DFT results

We ran r²SCAN on Na3Ru4P4 [#139] and found that its calculated Eg is 0.00 eV. When Mo2CF2 [#164] is calculated with r2SCAN+rVV10, the highest magnetic moment on any atom is 0.83 Bohr magnetons, the magnetic polarization J is 0.00 T and the FM stabilisation energy against the most favourable competing order is -66.3 meV per magnetic atom. We ran r²SCAN on Ca4Bi2Se2S5 [#166] and found that its density is 4.47 g/cm^3 and its formation energy with respect to competing phases is 11 meV per atom. We ran r2SCAN+U on FrFeF4 [#51] and found that its net magnetization is 0.00 μ_B/atom. As measured, Ni (Fm-3m) has a bulk modulus of 187.6 GPa (0 K). We ran r²SCAN on Ni [Fm-3m] (no spin) and found that its compression modulus is 232 GPa. We ran r²SCAN on ThRhSb [#186] and found that its formation enthalpy is -1.09 eV/atom. We ran r2SCAN+U on KFe2O4 [#82] and found that its formation enthalpy is -1.52 eV/atom. When Na4CrSe2Br3 [R-3m] is calculated with r²SCAN, the density is 3.84 g/cm^3, the formation energy with respect to competing phases is 32 meV per atom and the cohesive energy is 3.18 eV/atom. When BiB3S6 [#146] is calculated with HSE06+D3, the calculated Eg is 2.97 eV. We ran r2SCAN+rVV10 on LiLa2SbN4 [#82] and found that its net magnetization is 0.00 μ_B/atom. We ran r2SCAN+U on K2CoPtF6 [P4/m] and found that its V/N is 14.7 Å^3/atom. When C28P20S9 [#143] (spin-unpolarized) is calculated with r2SCAN+rVV10, the V/N is 15.8 Å^3/atom. When Fe2MnSb [#225] is calculated with r²SCAN, the calculated Eg is 0.00 eV. When K2Al5Sb3O16 [#1] is calculated with the RPA on the volume (on PBEsol's orbitals), the V_RPA is 11.29 Å^3/atom. We ran r2SCAN+rVV10 on Tl2Sb2S [R-3m] and found that its V/N is 32.0 Å^3/atom. When NpPd2Ge2 [#139] (spin-unpolarized) is calculated with r²SCAN, the V/N is 18.1 Å^3/atom. We ran HSE06 on KAlS2 [I-42d] and found that its calculated Eg (direct) is 4.84 eV. When Ac3SbSe3 [#161] is calculated with HSEsol, the V/N is 30.1 Å^3/atom. We ran r2SCAN+rVV10 on Ba4P2O [#139] and found that its V/N is 31.3 Å^3/atom. We ran r2SCAN+rVV10 on K2CuBe3P3 [#186] and found that its net magnetization is 0.00 μ_B/atom. We ran r²SCAN on Mg7Ni3O9 [#10] and found that its net magnetization is 0.00 μ_B/atom. We ran DD-RSH-CAM with spin-orbit coupling on Mg4CdS5 [#82] and found that its calculated DD-RSH-CAM minimum direct gap minus fundamental gap is 0.00 eV. When MgV2O3 [P63/mmc] is calculated with r2SCAN+U, the highest magnetic moment on any atom is 2.16 Bohr magnetons, the magnetic polarization J is 0.00 T and the FM stabilisation energy against the most favourable competing order is -374 meV per magnetic atom. When Cs3Ac2Br9 [#150] is calculated with PBE, the net magnetization is 0.00 μ_B/atom. We ran r²SCAN on MnCoBe4 [#186] and found that its highest magnetic moment on any atom is 3.13 Bohr magnetons, its magnetic polarization J is 0.90 T, its absolute spin polarisation at the Fermi level is 34 % and its FM stabilisation energy against the most favourable competing order is 140 meV per magnetic atom. When Sr2FeTiO6 [#225] is calculated with r2SCAN+U, the density is 5.31 g/cm^3, the formation energy with respect to competing phases is 35 meV per atom and the total DOS at the Fermi energy is 0.13 per eV per atom. When AgAuS [#63] is calculated with HSEsol, the net magnetization is 0.00 μ_B/atom. When BaEuTe4 [#125] is calculated with PBE, the highest magnetic moment on any atom is 6.81 Bohr magnetons, the magnetic polarization J is 0.00 T, the absolute spin polarisation at the Fermi level is 0.0 % and the FM stabilisation energy against the most favourable competing order is -1 meV per magnetic atom. Measurements on Si0.5Ge0.5 (alloy, amorphous) find an optical gap of 1.45 eV (film, hydrogenated a-Si,Ge:H, about 50 at.% Ge, glow discharge, Tauc plot). When GeSi [#166] is calculated with HSE06, the calculated Eg is 0.94 eV. When RbIO4 (I41/a) is measured, the density is 3.918 g/cm³ (tetragonal, given as specific gravity). When scheelite-type rubidium periodate is calculated with PBE, the density is 3.69 g/cm^3 and the cohesive energy is 3.11 eV/atom. We ran r2SCAN+rVV10 on Gd2Re2I [#194] (remark: the magnetic order is undecided) and found that its highest magnetic moment on any atom is 7.10 Bohr magnetons, its magnetic polarization J is 1.29 T, its absolute spin polarisation at the Fermi level is 29 % and its FM stabilisation energy against the most favourable competing order is 1 meV per magnetic atom. When LiMn2CuP2 [#115] (transition: Néel) is calculated with r2SCAN fit to orders, the Weiss temperature θ from a fit to spin-configuration energies is -2319 K, the spin-wave bandwidth from exchange constants fitted to magnetic orderings is 185 meV and the magnon speed from a fit to the energies of magnetic configurations is 62.0 km/s.